* infinite-layer NiSrO<sub>2</sub>: optB88-vdW volume 13.0 Å³/atom [observed: NiSrO2 (Cmcm): volume 14.34 Å³/atom (diffraction)]
* zinc-blende cadmium selenide: PET-OMAD-S (machine-learned potential) volume 28.1 Å³/atom [observed: CdSe (P63mc): volume 28.05 Å³/atom (diffraction)]
* Al<sub>3</sub>Co (P6<sub>3</sub>/mmc), +0.75% axial strain in the [0001] direction: DFT-HSE06 volume 13.7 Å³/atom
* Zn<sub>2</sub>Cd<sub>2</sub>MgO<sub>5</sub> (P1), Cm-type ordering: DFT-HSE06 volume 13.6 Å³/atom
* In<sub>3</sub>AsS<sub>3</sub> (Cm), -1.5% isotropic strain within the (010) plane: MACE-MPA-0 (machine-learned potential) volume 28.4 Å³/atom
* RhIrSi<sub>2</sub> (P2<sub>1</sub>/m): DFT-PBEsol volume 13.8 Å³/atom
* elpasolite cesium sodium indium chloride: PBEsol+U+D3(BJ) volume 27.5 Å³/atom
* Zr<sub>3</sub>Hf<sub>3</sub>GeSi<sub>2</sub> (P-62m): DFT-PBEsol volume 19.1 Å³/atom
* V2GaC (P63/mmc): r2SCAN+rVV10 volume 11.7 Å³/atom
* CoVGe (Pnma), +2% isotropic strain within the (100) plane: DFT-PBEsol volume 12.7 Å³/atom
* HfOCl<sub>2</sub> (R3m), at 0.5 gigapascals: vdW-DF3-opt2 volume 18.1 Å³/atom
* GeSc<sub>2</sub>Se<sub>2</sub>Te<sub>2</sub> (R-3m): DFT-PBEsol volume 27.6 Å³/atom
* SnCr<sub>3</sub> (Pm-3n): WC volume 13.3 Å³/atom
* MoO3 (P-421m): DFT-r2SCAN volume 14.2 Å³/atom [observed: MoO3 (Pnma): volume 12.68 Å³/atom (diffraction)]
* ScYSe<sub>2</sub>O<sub>6</sub>F<sub>2</sub> (Pm), +1.6% isotropic strain within the (010) plane: MACE-MPA-0 (machine-learned potential) volume 16.7 Å³/atom
* TaZr<sub>5</sub> (P-62m): EAM (force field) volume 22.4 Å³/atom
* AlTlCs<sub>2</sub>Cl<sub>6</sub> (P4/mmm): DFT-r2SCAN volume 32.5 Å³/atom
* RuO4 (C2/c): r2SCAN+D3(BJ) volume 14.6 Å³/atom
* Fe<sub>2</sub>VB<sub>4</sub> (Immm): DFT-PBEsol volume 7.7 Å³/atom
* delafossite CoPdO<sub>2</sub>: DFT-PBEsol volume 10.1 Å³/atom
* Ni<sub>2</sub>Pt<sub>3</sub>Ti<sub>5</sub>Ge<sub>5</sub> (C2), at 15 gigapascals: DFT-HSE06 volume 15.1 Å³/atom
* In<sub>2</sub>CuAg<sub>2</sub> (C2/m), +1.5% isotropic strain within the (010) plane: DFT-PBEsol volume 18.3 Å³/atom
* 1T-HfSe2 (P-3m1), +1.5% uniaxial strain along [1-100]: r2SCAN+D3(BJ) volume 25.3 Å³/atom
* TaLaBa<sub>2</sub>O<sub>6</sub> (C2/m): DFT-HSE06 volume 16.1 Å³/atom
* L10 IrTi, +1.6% axial strain in the [110] direction: DFT-r2SCAN volume 14.9 Å³/atom [observed: unstrained IrTi (P4/mmm): volume 15.21 Å³/atom (diffraction)]
* Pd<sub>2</sub>TiZrSi<sub>4</sub> (Pm), -1.5% isotropic strain within the (001) plane: DFT-PBEsol volume 15.1 Å³/atom
* SiTe2 (I4/mcm): MACE-MPA-0 (machine-learned potential) volume 26.3 Å³/atom
* Ti3InO (Cmcm): PET-MAD-S 1.6 (machine-learned potential) volume 14.9 Å³/atom
* In6AlSb7 (R3m), +1.5% uniaxial strain along [1-100]: DFT-r2SCAN volume 34.6 Å³/atom
* In<sub>5</sub>HgY<sub>6</sub> (Cmmm): DFT-r2SCAN volume 26.4 Å³/atom
* CH<sub>3</sub>N<sub>3</sub>O<sub>2</sub>Se (P-1), at 2 gigapascals: r2SCAN+D3(BJ) volume 10.6 Å³/atom
* AlB2-type tungsten diboride: DFT-HSE06 volume 8.7 Å³/atom [observed: volume 8.03 Å³/atom (diffraction)]